DFT results

According to r2SCAN, VFePbO5 (C2/m) has a largest spin moment on one atom of 4.050 μB.
At the SCAN level, CoFeF4 (Cmmm) (-2.4% uniaxial strain parallel to [010]) shows a largest spin moment on one atom of 3.694 μB.
According to PBE+U, SbFeNi2O6 (P21/c) has a largest spin moment on one atom of 4.300 μB.
According to HSE06, Gd2OSe2 (Pnma) has a largest spin moment on one atom of 6.859 μB.
At the LDA level, tetragonal perovskite calcium manganese oxide shows a largest spin moment on one atom of 2.454 μB. Measurements on CaMnO3 (perovskite, Pnma) find an ordered moment of 2.7 μB (for Mn, 97% of Mn as Mn4+).
At the PBE level, Fe3Lu4B6 (C2/m) shows a largest spin moment on one atom of 2.430 μB.
At the PBE level, manganese monoselenide (Pmc21) (uniaxial [100] strain of -3%, laterally clamped) shows a largest spin moment on one atom of 4.370 μB.
According to r²SCAN0, FeCuC2O6 (R-3) has a largest spin moment on one atom of 4.152 μB.
At the PBE level, MnCoLuO4 (R3m) shows a largest spin moment on one atom of 3.623 μB.
According to r2SCAN, Fe2LuSrO5 (Pmma) has a largest spin moment on one atom of 3.910 μB.
According to r2SCAN, sodium iron trifluoride (Cmcm) (↑↓↑↓ spin stacking of (010) planes) has a largest spin moment on one atom of 3.479 μB. As measured, NaFeF3 (Pnma) has an ordered moment of 4.25 μB (for Fe, at 2 K, by neutron diffraction, on a powder).
According to r2SCAN, FeMgF5 (C2/c) has a largest spin moment on one atom of 4.300 μB.
At the r2SCAN level, potassium trifluoroferrate(II) (P4/mmm) shows a largest spin moment on one atom of 3.698 μB. When KFeF3 (perovskite, Pm-3m) is measured, the ordered moment is 4.4 μB (for Fe, neutron diffraction).
At the r2SCAN level, Mo2NiRbO8 (P-3m1) shows a largest spin moment on one atom of 1.240 μB.
At the HSE03 level, a 2D form of NiCoBr4 shows a largest spin moment on one atom of 2.615 μB.
At the HSE06 level, Cu3Co (Fm-3m) shows a largest spin moment on one atom of 1.950 μB.
At the PBE level, VNbO4 (P-4m2) (remark: doubtful) shows a largest spin moment on one atom of 1.729 μB.
According to r2SCAN, MnGeS2 (C2/m) (-1.5% (001) biaxial strain) has a largest spin moment on one atom of 4.342 μB.
According to PBE+U, Hg3Fe4O6F6 (I-42m) has a largest spin moment on one atom of 4.090 μB.
According to PBE, Ga12MnW2 (Cm) has a largest spin moment on one atom of 0.000 μB.
At the r²SCAN+rVV10 level, a 2D form of cobalt dichloride shows a largest spin moment on one atom of 2.604 μB.
According to LDA, RuTiSrBaO6 (P4mm) (-2.25% (110) biaxial strain) (remark: doubtful) has a largest spin moment on one atom of 0.001 μB.
At the PBE level, a 2D form of NiClI shows a largest spin moment on one atom of 1.333 μB.
According to HSE06, Fe4Se3F5 (Cmcm) (remark: not the ground state) has a largest spin moment on one atom of 3.407 μB.
At the PBE level, LiCuO2 (R-3m) (remark: not the ground state) shows a largest spin moment on one atom of 0.880 μB.
At the PBE level, LaCrGa4 (Pmma) shows a largest spin moment on one atom of 2.220 μB.
At the PBE level, Mo4GaSe4S4 (Cm) shows a largest spin moment on one atom of 0.253 μB.
According to HSE06@PBE, antifluorite K2ReBr6 (Fm-3m) (+2.4% biaxial strain in the (001) plane) (remark: not the ground state) has a largest spin moment on one atom of 2.198 μB.
At the PBEsol level, a 2D form of vanadium(IV) selenide (in-plane strain: -1%, biaxial) shows a largest spin moment on one atom of 0.800 μB, an energy relative to the unstrained cell of 2.382 meV/atom and a mean in-plane stress, positive in tension of -0.928 N/m.
At the PBE level, MnMg5Se2Te4 (Cm) (using the Cd5MnSe2Te4 cell parameters) shows a largest spin moment on one atom of 4.304 μB.
According to PBE, B2 PdMn (Pm-3m) has a largest spin moment on one atom of 3.688 μB. When PdMn (CuAuI type, P4/mmm) is measured, the ordered moment is 4.4 μB (for Mn, 298 K, neutron diffraction).
At the PBE level, NiCo6Ca3B2 (R-3m) shows a largest spin moment on one atom of 0.830 μB.